compound, space group, system, theory, remark, result, experiment
YSc2InN4, I-4m2, -, LDA, without LO-TO splitting, highest phonon wavenumber at q = 0 (without LO–TO splitting) 520 cm-1, -
Zr₃Co₃GeSi₂, P6̄, -, SevenNet-l3i5 (machine-learned potential), -, mean atomic volume 15.1 Å3/atom, -
4H-CdI₂, -, -, r2SCAN+rVV10, -, computed direct band gap 2.774 eV, "smallest direct gap 3.8 eV (at an unstated temperature, by optical reflectivity, on a single crystal)"
Li₂CdPb intermetallic, Fm3̄m, -, GGA-PBEsol, -, E_f -0.29 eV atom⁻¹, -
Co₂GeSi, P2₁, uniaxially strained by +1.2% along [001], PET-MAD-S 1.6+D3(BJ) (machine-learned potential), -, mean atomic volume 11.1 Å3/atom, -
CoCu, Cmmm, -, EAM (force field), -, lowest zone-centre optic mode frequency (negative when imaginary) 121.6 cm-1, -
rock-salt CaS, Fm3̄m, -, r²SCAN, without LO-TO splitting, highest phonon wavenumber at q = 0 (without LO–TO splitting) 231 cm-1, "highest zone-centre phonon 229 cm⁻¹ (single crystal, infrared reflection)"
MnPdPtNi intermetallic, Pmmm, under an applied pressure of 4 GPa, PET-OMat-S (machine-learned potential), -, mean atomic volume 13.5 Å3/atom, -
Ge₂SiN₄, Cc, (001)-plane biaxial strain: +1.2%, GGA-PBEsol, -, longest center-to-vertex distance in the Ge coordination polyhedron 1.883 Å; ε_zz (z normal to the (001) plane) -0.744 %, -
Rb, Im3̄m, -, SevenNet-0 (machine-learned potential), doubtful: the result may have an error that comes from the set-up or the analysis, mean atomic volume 103.6 Å3/atom, "volume 88.56 Å³/atom (90 K, diffraction)"
rutile TiO2, P42/mnm, -0.75% biaxial strain in the (001) plane, Buckingham (force field), -, lowest zone-centre optic mode frequency (negative when imaginary) 131.1 cm-1, -
Pb2GeSiO8, Cmm2, -, GGA-PBEsol, -, unit-cell parameter a 6.533 Å; unit-cell edge length b 6.560 Å; lattice parameter c 6.244 Å; crystal density 7.981 g/cm^3; average nearest-neighbor distance ⟨d_NN⟩ 1.892 Å; minimum distance from Ge to its nearest neighbors 1.902 Å, -